First-principles data

Crystal & Space group & System & Theory & Remark & Result & lab value \\
\hline
V$_2$Mo$_2$SeTe$_7$ & P3m1 & - & SevenNet-l3i5 (machine-learned potential) & doubtful: it includes the strain energy of another functional's geometry & formation energy from the elements -0.35 eV atom⁻¹ & - \\
TiTa3C2 & C2/m & - & PET-MAD-S 1.6 (machine-learned potential) & - & minimum optical phonon frequency ω$_{min}$ at the Γ point (imaginary modes negative) 121.2 cm-1 & - \\
MgNi6Ga & P4/mmm & - & GGA-PBEsol & - & magnetization M 0.25 μB/atom & - \\
K$_2$PdSe$_2$ (potassium palladium selenide) & Cmc2$_1$ & - & revTPSS & - & theoretical bandgap energy 1.09 eV & - \\
Cd$_2$AuGaSe$_4$ (cadmium gold gallium selenide) & I-42m & - & GGA-PBEsol & - & average volume per atom 26.1 Å^3/atom & - \\
Sr$_3$Ga$_2$As$_4$ (strontium gallium arsenide) & C2/c & -0.8% biaxial strain in the (100) plane & PET-OMAD-S+D3(BJ) (machine-learned potential) & - & elastic strain energy 1.031 meV/atom; mean in-plane stress (negative in compression) -0.834 GPa & - \\
ZrPtS4 & I41md & - & GFN1-xTB (tight binding) & - & average volume per atom 20.6 Å^3/atom & - \\
double perovskite Sr$_2$CrTaO$_6$ & - & no spin & GGA-PBEsol & - & average volume per atom 11.9 Å^3/atom & - \\
C22H4F8O2 & P-1 & at 2 GPa & rVV10 & - & average volume per atom 9.6 Å^3/atom & C22H4F8O2 (P-1) at ambient pressure: volume 11.08 Å³/atom (296 K, diffraction) \\
Cu$_3$AsS$_2$Se$_2$ & Fmm2 & +2.4% biaxial strain in the (100) plane, other dimensions held & CHGNet 0.3.0 (machine-learned potential) & - & elastic strain energy 8.847 meV/atom; mean in-plane stress (negative in compression) 2.745 GPa & - \\
BaAgGa$_3$ intermetallic & I4mm & - & GGA-PBEsol & - & electronic density of states near the Fermi level (within about 0.2 eV) 0.417 states/eV per atom & - \\
Co$_3$Ni$_2$ intermetallic & P4/mmm & +0.75% biaxial strain in the (110) plane & GGA-PBEsol & - & electronic density of states near the Fermi level (within about 0.2 eV) 1.111 states/eV per atom; spin polarisation in the vicinity of the Fermi level -72.44 %; largest on-site spin moment 1.724 μB; elastic strain energy 0.983 meV/atom; mean in-plane stress (negative in compression) 2.030 GPa & - \\